- Ta₂WMoC₃ in R3m, non-spin-polarized: r²SCAN average volume per atom 11.7 Å^3/atom
- NaSrBr₃ in R-3: r2SCAN+rVV10 average volume per atom 33.2 Å^3/atom
- K₂NaN in Fm-3m: r²SCAN average volume per atom 21.4 Å^3/atom
- K₂Mn₄GeS₃ in Amm2: r²SCAN average volume per atom 22.6 Å^3/atom
- ErRh₂Si₂ in I4/mmm: GGA-PBE average volume per atom 16.3 Å^3/atom
- Ba₂AgBi in Fm-3m: r²SCAN average volume per atom 37.3 Å^3/atom
- RbPaS3 in I4/mcm: r²SCAN average volume per atom 28.9 Å^3/atom
- Cs₃InCl₆ in Fm-3m: r²SCAN average volume per atom 37.9 Å^3/atom
- Cu₃ScS₃ in P6₃/mmc: HSE average volume per atom 16.8 Å^3/atom
- CsCoFeF₆ in C2/m: r2SCAN+U average volume per atom 15.9 Å^3/atom
- NbNi₂Si₂ in I4/mmm: r2SCAN+rVV10 average volume per atom 12.7 Å^3/atom
- B₈Se₁₂S₃I₆ in P2₁/m: r2SCAN+rVV10 average volume per atom 28.7 Å^3/atom
- CsInBiSb in Cmmm: r2SCAN+rVV10 average volume per atom 40.5 Å^3/atom
- PaOBr₃ in C2/m: r2SCAN+rVV10 average volume per atom 28.8 Å^3/atom; vs experiment: volume = 27.98 Å³/atom (diffraction)
- CsSnCl3 in R-3: GGA-PBE average volume per atom 43.4 Å^3/atom; vs experiment: CsSnCl3 (Pm-3m): volume = 33.35 Å³/atom (diffraction)
- Ba₂CoFeO₆ in C2/m: r2SCAN+U average volume per atom 13.7 Å^3/atom
- BaPbF₄ in P4/nmm: HSE06+D3 average volume per atom 17.2 Å^3/atom
- Li₂Fe₃SbO₈ in P6₃mc: r2SCAN+U average volume per atom 10.5 Å^3/atom
- Ag₂ScInS₄ in P3m1: r2SCAN+rVV10 average volume per atom 21.0 Å^3/atom
- Ca₃Al in Fm-3m: r²SCAN average volume per atom 31.2 Å^3/atom
- N₃S₃Cl₃ in P2₁/m: r2SCAN+rVV10 average volume per atom 20.1 Å^3/atom
- Li₂BaHfSi₂O₈ in P-3: HSE average volume per atom 11.7 Å^3/atom
- YPS in P2₁/m, non-spin-polarized: r²SCAN average volume per atom 19.7 Å^3/atom
- KBaCeBiO₆ in F-43m: r²SCAN average volume per atom 16.0 Å^3/atom